Computed values

* N3 Ru2 Zr1 (P-3m1): PBE (remark: doubtful) lattice parameter c 16.73 Å
* Au3 Cs1 O2 (P-3m1): PBEsol formation enthalpy -0.39 eV/atom
* C2 Si1 Zr1 (P3m1), biaxial ε<sub>∥</sub> = +1%, (0001) plane: PBEsol mean atomic volume 13.3 A^3/atom
* Al2 As1 Ga2 N3 (Cm), -1.5% [001] uniaxial strain: PBE mean atomic volume 13.7 A^3/atom
* Cl1 F1 Rb2 (P4/mmm): MS2 theoretical band-gap energy 5.35 eV
* K1 La1 O6 Zr2 (P4/mmm), P = 5 GPa: PBEsol average electron effective mass 0.55 m_e
* Co1 Li2 O4 Rh1 (C2/m), biaxial ε<sub>∥</sub> = -1%, (100) plane: PET-OMat-S (machine-learned potential) energy difference ΔE with respect to the unstrained lattice 1.896 meV atom⁻¹, avg. in-plane stress (+ = tension) -3.414 GPa
* Ca1 Ho1 Pd2 (Fm-3m), biaxial ε<sub>∥</sub> = +3%, (001) plane: PBEsol (remark: not the ground state) mean atomic volume 21.4 A^3/atom
* Se (P3<sub>1</sub>21), applied [0001]–[11-20] shear of +3.6%: PBE+D3(BJ) average nearest-neighbour interatomic distance 2.443 Å, minimum distance from Se to its nearest neighbors 2.441 Å, longest center-to-vertex distance in the Se coordination polyhedron 2.446 Å
* Mo1 S1 Se3 W1 (P3m1): GFN1-xTB (tight binding) mean atomic volume 18.8 A^3/atom
* Co3 Cu2 (P3m1), biaxial ε<sub>∥</sub> = +2%, (0001) plane: PET-OMat-S (machine-learned potential) mean atomic volume 11.5 A^3/atom
* In2AlAsSb2 (P3m1), +3% biaxial strain in the (0001) plane: r2SCAN relative change in the (0001) interplanar spacing -1.679 %
* CdInAlO4 (Imma), +1.5% biaxial strain in the (001) plane: PBE mean atomic volume 12.7 A^3/atom
* Ni6TaGeSi (P-6): PBEsol mean atomic volume 11.7 A^3/atom
* O6 Ru1 Sr2 Zr1 (I4/m), +2% biaxial strain parallel to (001), zero out-of-plane strain: LDA electronic density of states near the Fermi level (within about 0.2 eV) 0.319 states/eV per atom, spin polarization P close to the Fermi level -67.74 %, largest local spin magnetic moment μ<sub>spin</sub> 1.389 Bohr magnetons
* CaPbTi2O6 (Pmm2), on the lattice of SrPbTi2O6: PBE frequency of the lowest Γ-point optical mode (negative values denote imaginary frequencies) 79.01 1/cm, ⟨ε<sub>∞</sub>⟩ 5.252, polarization-averaged long-wavelength refractive index 2.292
* O6 Pb2 Ti1 Zr1 (P4/mmm), keeping the Ba<sub>2</sub>ZrTiO<sub>6</sub> lattice: PBEsol average nearest-neighbour interatomic distance 2.159 Å, ⟨d⟩ from the Pb site to its 12 NNs 2.887 Å
* Al1 In1 S3 (Cm), -2% [010] uniaxial strain: PBE+D3(BJ) unit-cell edge length a 6.327 Å, b-axis lattice constant 3.602 Å, lattice parameter c 8.970 Å, ρ<sub>calc</sub> 3.867 g/cm3, average nearest-neighbour interatomic distance 2.396 Å, minimum distance from In to its nearest neighbors 2.458 Å
* Ge1 O6 Si2 (C2), +2.4% biaxial strain parallel to (001), zero out-of-plane strain: PET-OMat-S (machine-learned potential) energy difference ΔE with respect to the unstrained lattice 4.350 meV atom⁻¹, avg. in-plane stress (+ = tension) 2.026 GPa
* Nb1 O6 Zr2 (I4/mmm): SevenNet-0 (machine-learned potential) arithmetic mean of the Voigt and Reuss shear moduli 80.45 GPa, isotropic Young's modulus in the Voigt–Reuss–Hill (VRH) scheme 214.1 GPa, C11 317.4 GPa, C12 206.8 GPa, C13 113.3 GPa, C33 393.6 GPa
* InAlN2 (P-6m2): r2SCAN formation enthalpy -0.46 eV/atom
* Co3 Fe1 (Pmm2), biaxial ε<sub>∥</sub> = +0.5%, (001) plane: EAM (force field) energy difference ΔE with respect to the unstrained lattice 0.388 meV atom⁻¹, avg. in-plane stress (+ = tension) 1.190 GPa
* cubic SnP: PBEsol electronic density of states near the Fermi level (within about 0.2 eV) 0.316 states/eV per atom
* Bi1 Pt1 Y1 (F-43m), biaxial ε<sub>∥</sub> = -4.5%, (111) plane: revPBE frequency of the lowest Γ-point optical mode (negative values denote imaginary frequencies) 102.7 1/cm
* vacancy-ordered double perovskite Cs<sub>2</sub>TeCl<sub>6</sub>, uniaxial ε_[110] = -2.4%, ε<sub>⊥</sub> = 0: PBE energy difference ΔE with respect to the unstrained lattice 2.205 meV atom⁻¹, uniaxial stress (tension positive) -0.441 GPa
* In1 Mo3 Te3 (P6<sub>3</sub>/m): PET-OMAD-S (machine-learned potential) incompressibility 37 GPa
* In6GaSb7 (R3m), -1.6% biaxial strain in the (0001) plane: revPBE (remark: doubtful) electronic density of states near the Fermi level (within about 0.4 eV) 0.038 states/eV per atom
* Hf1 S4 Ti1 (P-3m1), biaxial ε<sub>∥</sub> = +1%, (0001) plane: r2SCAN+D3(BJ) energy difference ΔE with respect to the unstrained lattice 2.028 meV atom⁻¹, avg. in-plane stress (+ = tension) 1.748 GPa
* cubic BaZrO<sub>3</sub>: PET-OMAD-S (machine-learned potential) arithmetic mean of the Voigt and Reuss shear moduli 92.62 GPa, isotropic Young's modulus in the Voigt–Reuss–Hill (VRH) scheme 231.1 GPa, C11 304.1 GPa, C12 77.07 GPa, C44 80.83 GPa, Poisson's ratio (Hill) 0.248 [measured: shear modulus 103 GPa, Young's modulus 243 GPa, Poisson's ratio 0.31]
* InSe, sheet: r2SCAN ionization energy 6.22 eV
* S5 V2 (I4/mmm): PBE electronic density of states near the Fermi level (within about 0.2 eV) 0.672 states/eV per atom
* Ge1 Si1 (P3m1): PET-OMat-S (machine-learned potential) mean atomic volume 22.0 A^3/atom